Simulation summary

When a CoCu(11-20) slab (P-6m2) (t_film = 4.9 Å) is calculated with DFT-PBE (remark: doubtful: it includes the strain energy of another functional's geometry), the surface energy is 2.48 J/m2.
When a HfTiN(100) slab (Cmmm) (t_film = 13.9 Å) is calculated with DFT-PBEsol, the surface energy is 2.30 J/m2.
When the neutral S_Se defect (site 1 of 2) in ordered MoS0.5Se0.5Te (P3m1) (36 atoms per supercell, pure elements as reference) is calculated with rev-vdW-DF2, the formation energy is -0.39 eV.
We ran DFT-PBEsol on Co2Cu (P-3m1) and found that its formation energy is 0.08 eV/atom.
We ran DFT-PBEsol on a sheet of NbWTe3S and found that its energy of mixing from NbWS4 and NbWTe4 as such sheets is 18.10 meV/atom.
We ran DFT-PBE on the neutral v_As defect in tetragonal CuMnAs (24 atoms per supercell, pure elements as reference) and found that its formation energy is 1.90 eV.
When WMoGeSi3 (Amm2) is calculated with PW91 (remark: doubtful: it includes the strain energy of another functional's geometry), the formation energy is -0.25 eV/atom.
When an ordered Sc0.6In0.4N(110) slab (I4/mmm) (t_film = 6.8 Å) is calculated with DFT-PBEsol, the surface energy is 1.11 J/m2.
When an atomically thin sheet of α-GeSe (Pnma) (2L) is calculated with DFT-HSE06, the calculated smallest direct gap is 1.491 eV. In the lab, GeSe (Pnma) shows a smallest direct gap of 1.52 eV (nanostructure, 4 layers, diffuse reflectance).
When ordered Hf0.75Zr0.25SiS (I4mm) is calculated with DFT-PBEsol, the bulk modulus is 145 GPa.
When an ordered Ga0.6Al0.4As(11-20) slab (R3m) (t_film = 8.0 Å) is calculated with DFT-PBEsol, the surface energy is 0.73 J/m2.
We ran DFT-PBEsol on a La2Ni2In(100) slab (P4/mbm) (t_film = 7.5 Å) and found that its surface energy is 1.20 J/m2.
When the neutral In_Ga defect in ordered In0.5Ga0.5AlO3 (R3) (supercell size: 40 atoms) is calculated with LAK, the calculated widest gap near the Fermi level is 4.069 eV and the calculated gap between filled and empty levels is 4.069 eV.
We ran DFT-PBE on a Ta2NbGe3Si3(001) slab (C2) (t_film = 13.4 Å) and found that its surface energy is 2.03 J/m2.
When vacancy-ordered double perovskite Cs2PtBr6 is calculated with DFT-r2SCAN, the lattice constant a is 10.80 Å. In the lab, it shows a = 10.67 Å (powder).
When a MgLa2TiO6(010) slab (P2_1/c) (t_film = 5.6 Å) is calculated with DFT (LDA) (remark: doubtful: it includes the strain energy of another functional's geometry), the surface energy is 1.38 J/m2.
We ran PW91 on an atomically thin sheet of ZrTe2 and found that its density of states within about 0.4 eV of the Fermi level is 0.295 states/eV per atom.
We ran DFT-PBEsol on a VS2(100) slab (P4_2/mnm) (t_film = 14.2 Å) and found that its calculated band gap is 0.00 eV.
We ran DFT-PBE on In substituting for Ge (site 1 of 2) in YGe2NbO8 (I-4) (1 in 4) (remark: doubtful) and found that its net spin moment of the cell is 0.000 μB and its largest spin moment on one atom is 0.000 μB.
When a TaWN2(11-20) slab (P-6m2) (t_film = 5.8 Å) is calculated with DFT-PBE, the mean distance to the nearest neighbour is 2.099 Å, the distance between the film's outermost nuclei is 4.228 Å and the shortest distance between two atoms is 2.043 Å.
When Zr2N (P4_2/mnm) is calculated with DFT-PBEsol, the density of states within about 0.4 eV of the Fermi level is 0.528 states/eV per atom.
When the neutral v_Mo defect in 2H-MoS2 (P6_3/mmc) (biaxial ε∥ = +1% on (0001), 24 atoms/cell) is calculated with PBE+D3(BJ) (remark: doubtful: the moment doesn't fit the electron count, so bands are partly filled on this k-mesh), the calculated gap between filled and empty levels is 0.000 eV.
We ran PET-OMAD-S (machine-learned potential) on an In3AlGa2P3As3(010) slab (Cm) (t_film = 12.2 Å) and found that its surface energy is 0.53 J/m2.
When the Ge_As defect in K3As (P6_3/mmc) (on 1 of 6 sublattice sites) is calculated with DFT-PBEsol, the lattice constant a is 5.782 Å, the lattice constant c is 10.34 Å, the mean distance from the doped site to its 11 nearest neighbours is 3.645 Å and the change in volume per atom is 2.503 %.
We ran PET-OMat-S (machine-learned potential) on Ag2Cu3Cl4Br (R3m) and found that its volume is 22.8 Å³/atom.
When a wurtzite AlAs(10-10) slab (P6_3mc) (t_film = 7.0 Å) is calculated with r²SCAN+D3(BJ), the electron affinity is 3.75 eV. In the lab, AlAs (F-43m) shows an electron affinity of 3.5 eV (approximate value).
When the (110) surface of ZrSSe (Imma) (8.0 Å film) is calculated with RPBE, the ionization potential is 5.42 eV.
When rock-salt HfC (Fm-3m) is calculated with DFT-PBE, the density of states within about 0.4 eV of the Fermi level is 0.145 states/eV per atom.
When an atomically thin sheet of 2H-SnS2 (2L) is calculated with r²SCAN+rVV10, the calculated band gap is 1.83 eV. When SnS2 (P-3m1) is measured, the band gap is 2.27 eV (monolayer).
When an ordered Hg0.5Zn0.5Se0.5Te0.5(11-20) slab (P3m1) (t_film = 8.6 Å) is calculated with SCAN, the electron affinity is 4.37 eV.
We ran HSE06@PBE on a sheet of ε-InSe (P-6m2) (1 layer) and found that its ionization potential is 6.45 eV.
When the neutral Li_i defect in Sn2Si4C5Ge (Pm) (supercell size: 24 atoms) is calculated with DFT (LDA), the density of states within about 0.4 eV of the Fermi level is 0.113 states/eV per atom.